Calculated properties

Compound	Space group	Case	measured	Theory	Remark	net magnetization [μB per atom]
NbWMoO9	P3m1, No. 156	-	-	vdW-DF2	-	0.00
MnIr2Al	Fm-3m, No. 225	in the MnCo2Al lattice	-	HSE	-	1.07
MnGa2S4	I-4	-1.5% biaxial strain in the (001) plane	-	r²SCAN	-	0.71
TiFeCoSi	F-43m, No. 216	biaxial ε∥ = +0.75%, (001) plane	unstrained TiFeCoSi (F-43m): saturation moment per atom 0.3108 μB (magnetometry)	MS-B86bl	-	0.25
HfCo2Ag	P4/mmm, No. 123	in the HfCo2Cu lattice	-	LDA	-	0.16
BaMoPO6	P312, No. 149	-	-	PBEsol+U+SOC	not the ground state	0.11
IrNi	P4/mmm, No. 123	in the IrRh lattice	-	r2SCAN+rVV10	-	0.88
Ba2RuTlO6	Fm-3m, No. 225	in the Ba2RuAlO6 lattice	-	v2-sregTM	-	0.30
MnRuAuAl	F-43m, No. 216	-	-	GGA-PBEsol	-	1.04
TaPd2Ni	P4/mmm, No. 123	-	-	LDA (VWN)	-	0.00
L12-ordered CoPt3	-	sheared by +3.6% between the [110] and [001] axes	unstrained Co0.25Pt0.75 (Pm-3m): saturation moment per atom 0.61 μB	r²SCAN	-	0.77
VPt2Se4Te2	C2/m, No. 12	-	-	r2SCAN+rVV10	-	0.19
Li3RhO4	Cmmm, No. 65	biaxial ε∥ = -1%, (010) plane	-	TASK	-	0.00
CaNi2Sn2O7	I4/mmm, No. 139	-	-	LDA	not the ground state	0.29
HfV2S3Se3	P3m1, No. 156	in the HfSn2S3Se3 lattice	-	r2SCAN+D3(BJ)	-	0.25
VAu	P4/nmm, No. 129	-	-	GGA-PBEsol	-	0.19
CaCrOSe	Pmn21, No. 31	-	-	HSE	doubtful: it relaxed to a cell whose proportions differ from the given one's by over 8%	0.00
Co2FeSi	Fm-3m, No. 225	uniaxially strained by -2.4% along [001]	unstrained Co2FeSi (Fm-3m): saturation moment per atom 1.48 μB (1.8 K, SQUID magnetometry)	OFR2	-	1.41
CaMgVI6	P312, No. 149	biaxial ε∥ = +1%, (0001) plane	-	rVV10	-	0.33
NaNiO2	P21/c	+1.5% shear strain between [100] and [010]	-	GAM	-	0.25
V2MoS5Te	P3m1, No. 156	in the W2MoS5Te lattice	-	N12	-	0.17
CrPt3	Pm-3m, No. 221	in the CrAu3 lattice	unstrained Cr0.25Pt0.75 (Pm-3m): saturation moment per atom 0.63 μB (spontaneous magnetization)	SCAN	-	0.91
TiAgF6	P-1, No. 2	-	-	MVS	-	0.13
Zr2Co	I4/mmm	-	-	HSE	-	0.48
Fe5Ir	Cmmm, No. 65	-	-	PBEsol+SOC	-	2.24
FePt4	I4/m, No. 87	-	-	BLYP	-	0.79
ScRuCo2C	P4/mmm, No. 123	-	-	GGA-PBEsol	-	0.19
VCo2	Immm, No. 71	-	-	r²SCAN	doubtful	0.79
antiperovskite Co3ZnC	-	-	-	TASK	-	0.72
ZnCu3O4	Pmm2, No. 25	-	-	LDA	-	0.00
Sr2CoAuO	P4/mmm	-	-	GGA-PBEsol	-	0.16
Cr3WSb8	P422	-	-	r²SCAN	-	0.80